First-principles data

1. Ta2RhZn (P4/nmm), no spin: r²SCAN formation energy per atom -0.4 eV/atom
2. SnO (P2_1/c, no. 14): r2SCAN+rVV10 D_calc 5.86 g/cc, ΔE vs. competing phases 61 meV atom⁻¹, E_coh per atom 4.56 eV/atom; vs measured: SnO (P4/nmm): cohesive energy 837.1 kJ/mol (enthalpy of atomisation at 298.15 K); SnO (cubic or tetragonal): density 6.446 g/cm³
3. Mg4Sc5Ti3S16 (R-3m, no. 166), double counting: fixed, bands: r2scan, kelvin: 600: r2SCAN+DMFT at 600 K with a fixed double counting, paramagnetic energy gap from paramagnetic DMFT 0.0 eV, largest persistent on-site moment along one axis in the paramagnetic DMFT solution 0.85 μB, largest equal-time local moment along one axis in DMFT 1.50 μB
4. AuRe3Se4 (P-1, no. 2), (011) surface plane: r2SCAN+rVV10 ionization potential (IP) 4.4 eV
5. Ti5Mn4 (I4/mmm), double counting: fixed, bands: pbesol, kelvin: 600: PBEsol+DMFT at 600 K with a fixed double counting, paramagnetic energy gap from paramagnetic DMFT 0.0 eV, DMFT quasiparticle mass enhancement m*/m_b 1.40, linear specific-heat coefficient γ (DMFT, per f.u.) 30.4 mJ/(mol K²), largest persistent on-site moment along one axis in the paramagnetic DMFT solution 0.50 μB, largest equal-time local moment along one axis in DMFT 2.11 μB
6. CuFeO2 (Pc, no. 7): r2SCAN+U magnetic moment 0.0 μB/atom; vs measured: CuFeO2 (delafossite, rhombohedral, R-3m): saturation moment per atom 1.25 μB (powder, in a saturating field, 8 K, pulsed-field magnetization)
7. LiRhSn (P6_3/mmc, no. 194): r2SCAN+DMFT at 600 K with a fixed double counting percentage of magnetic-ion-derived states at the poorer edge of the DMFT gap E_g, reported as 0 if E_g is zero or set by a wide band 0.00 %
8. HgSe2S4 (C2, no. 5): r²SCAN D_calc 4.29 g/cc, E_coh per atom 2.48 eV/atom
9. Au4O5Te (I-4m2), (112) surface: r²SCAN surface energy γ 0.5 J/m2
10. ScSbF6 (P1, no. 1): r2SCAN+rVV10 magnetic moment 0.0 μB/atom
11. Co4Ni8Zn3Ga (P4/mmm, no. 123): r²SCAN formation energy per atom -0.1 eV/atom
12. Mg19C2N8TeS2 (P6_3/mmc, no. 194): r²SCAN volume 14 Å3/atom